First-principles data

Cs2S3 (Cmc21), As substituting for S (7-fold site), 16.7% As
functional: PBEsol0
remark: doubtful
calculated largest spacing between adjacent energy levels near the Fermi level: 2.003 eV

HfZrN2 (P4/mmm), neutral Zr vacancy, under +1% of biaxial strain in the (001) plane, 32-atom cell
functional: r2SCAN+rVV10
mean density of states in a window of roughly ±0.4 eV centred on E<sub>F</sub>: 0.298 states/eV per atom

BaSrTa<sub>2</sub>O<sub>6</sub> (P4/mmm), neutral tantalum-site vacancy, 30-atom cell, from the pure elements
functional: SevenNet-l3i5 (machine-learned potential)
defect formation enthalpy ΔH<sub>f</sub>: 0.06 eV

TiVS<sub>4</sub> (P2/m), 2D form, 1 layer
functional: PBE+D3(BJ)
work function Φ: 5.61 eV

In<sub>3</sub>Se<sub>2</sub>S (Cm)
functional: vdW-DF2
calculated E<sub>g</sub>: 0.37 eV

ZrCoBi (F-43m), (110) surface, 6.6 Å film
functional: r²SCAN
electron affinity (EA): 3.93 eV

HfSnGeSiO<sub>8</sub> (Imm2)
functional: MACE-MPA-0 (machine-learned potential)
atomic volume: 10.7 Å³ per atom

ScInN2 (P3m1), neutral In vacancy, under -2% of biaxial strain in the (0001) plane, 36-atom cell, from the pure elements
functional: r²SCAN
remark: doubtful: it includes the strain energy of another functional's geometry
defect formation enthalpy ΔH<sub>f</sub>: 6.67 eV

KO<sub>3</sub>Cl, (010) thin film, about 8 Å thick, with S for the outermost O
functional: HSE06@PBE
calculated E<sub>g</sub>: 4.72 eV

CdZn<sub>5</sub>O<sub>6</sub> (P3m1), copper replacing zinc (site 1 of 5), 1 in 15
functional: PBEsol
remark: doubtful: it includes the strain energy of another functional's geometry
substitutional energy: 2.74 eV

Co2GaAs, (001) film, about 9 Å thick (on the ordered crystal's own axes)
functional: PBEsol
remark: doubtful
work function Φ: 4.59 eV

natroxalate (NaCO2), (001) surface plane, t_film = 20.8 Å
functional: HSE06
remark: doubtful
work function Φ: 4.52 eV

TiW3C2N2 (P3m1), P substituting for C (next to 6 W), 1 in 8
functional: PBEsol
mean density of states in a window of roughly ±0.4 eV centred on E<sub>F</sub>: 0.358 states/eV per atom

In2Al3As5 (Cm), neutral As vacancy (next to 4 Al), 30-atom cell
functional: HSE03
calculated largest spacing between adjacent energy levels near the Fermi level: 0.221 eV
calculated E<sub>LUMO</sub> − E<sub>HOMO</sub>: 0.056 eV
total spin moment per cell: 1 μB
maximum atom-resolved spin moment: 0.106 μB

Ti5VN6 (C2/m), (100) surface, 6.3 Å film
functional: r²SCAN
work function Φ: 2.77 eV

Cd<sub>2</sub>SeTe (P3m1), (11-20) surface plane, 11.3 Å film
functional: WC
electron affinity (EA): 4.07 eV

TiCo (R-3m)
functional: PBE
atomic volume: 13.2 Å³ per atom

TaP (I4<sub>1</sub>md), (110) surface plane, 4.7 Å film
functional: PBEsol
calculated E<sub>g</sub>: 0.00 eV
expt.: bulk TaP (I41md): band gap 0 eV (metallic, no gap)

PbSO<sub>3</sub> (P2<sub>1</sub>/m), (010) surface plane, 5.3 Å film
functional: RPBE
electron affinity (EA): 2.53 eV

Pt3PdGeSi3 (Pm)
functional: PBE
lattice parameter a: 5.699 Å
cell parameter along the b axis: 3.616 Å
c-axis length: 6.084 Å
β angle of the conventional unit cell: 90.09 °

Cd<sub>2</sub>SSe (P3m1), (11-20) surface plane, 4.3 Å film
functional: PBE
ionization energy: 6.01 eV

WC-type NbN (P-6m2), (11-20) surface, 5.9 Å film
functional: PBE
work function Φ: 3.96 eV
expt.: NbN (phase not stated): work function 3.92 eV

MgZn<sub>3</sub>S<sub>2</sub>Se<sub>2</sub> (P3m1), neutral zinc on the magnesium site, 32-atom cell, from the pure elements
functional: PET-OMAD-S (machine-learned potential)
defect formation enthalpy ΔH<sub>f</sub>: 1.20 eV

MgCdZn<sub>2</sub>O<sub>4</sub> (Amm2), (010) surface plane, 11.8 Å film
functional: LDA
work function Φ: 5.78 eV